DFT results

We ran GGA-PBE on FeMnIn$_{2}$O$_{6}$ (P-6m2, No. 187) (+1.12% shear, axes [0001] and [1-100]) and found that its highest spin magnetic moment among all atomic sites is 3.943 μB, its energy difference ΔE with respect to the unstrained lattice is 0.365 meV/atom and its shearing stress is 0.855 GPa.
When NiTa2O6 (P42/mnm) (spins ferromagnetic) is calculated with r2SCAN0, the highest spin magnetic moment among all atomic sites is 1.757 μB. As measured, NiTa2O6 (P42/mnm) has an ordered moment of 1.93 μB (for Ni, at 2 K, by neutron diffraction, on a powder).
We ran mBJ on LiNbO3-type TiMnO$_{3}$ (-3% (0001) biaxial strain) and found that its highest spin magnetic moment among all atomic sites is 4.379 μB. Experiment gives unstrained TiMnO3 (R3c) an ordered moment of 3.9 μB (for Mn, at 2 K, by neutron diffraction).
When Bi$_{2}$Mg$_{2}$Eu (P-3m1, No. 164) is calculated with GGA-PBE, the highest spin magnetic moment among all atomic sites is 6.836 μB.
We ran PBE+D3(BJ) on V$_{2}$S$_{3}$Se (P3m1, No. 156) (same cell size and shape as Hf$_{2}$S$_{3}$Se) and found that its highest spin magnetic moment among all atomic sites is 1.182 μB.
When CrInRb$_{2}$F$_{6}$ (Fm-3m, No. 225) is calculated with PBE+U, the highest spin magnetic moment among all atomic sites is 2.950 μB.
We ran GGA-PBE on MnHgTe$_{2}$ (P-4m2, No. 115) (-1.5% (001) biaxial strain) and found that its highest spin magnetic moment among all atomic sites is 4.077 μB, its energy difference ΔE with respect to the unstrained lattice is 1.733 meV/atom and its mean in-plane stress σ$_{∥}$ (positive = tensile) is -0.537 GPa.
When hexagonal Gd$_{2}$O$_{3}$ (P-3m1, No. 164) (-3% [11-20] uniaxial strain, lateral dimensions fixed) is calculated with GGA-PBE, the highest spin magnetic moment among all atomic sites is 6.877 μB.
We ran LDA on CrBr2 (P-1) (-0.5% biaxial strain in the (001) plane) and found that its highest spin magnetic moment among all atomic sites is 4.006 μB.
When NiCo$_{4}$Fe$_{5}$ (R-3m, No. 166) is calculated with GGA-PBEsol, the highest spin magnetic moment among all atomic sites is 2.685 μB.
When CeLaBr$_{6}$ (P-6, No. 174) (uniaxial [11-20] strain of -2%) is calculated with PBE+D3(BJ)+U, the highest spin magnetic moment among all atomic sites is 0.991 μB.
When CrCuBa$_{4}$O$_{6}$ (Cmcm, No. 63) is calculated with PBE+U, the highest spin magnetic moment among all atomic sites is 2.910 μB.
When Cs2RbFeO3 (P213) is calculated with r²SCAN, the highest spin magnetic moment among all atomic sites is 3.830 μB.
We ran PBE+U on Cr$_{5}$Ca$_{6}$O$_{15}$ (P1, No. 1) and found that its highest spin magnetic moment among all atomic sites is 2.850 μB.
We ran PBE+U on Cs4HgNi3F12 (Cmmm) and found that its highest spin magnetic moment among all atomic sites is 1.850 μB.
When NiCrO4 (Cmcm) (+1% uniaxial strain along [100]) is calculated with GGA-PBE, the highest spin magnetic moment among all atomic sites is 1.484 μB.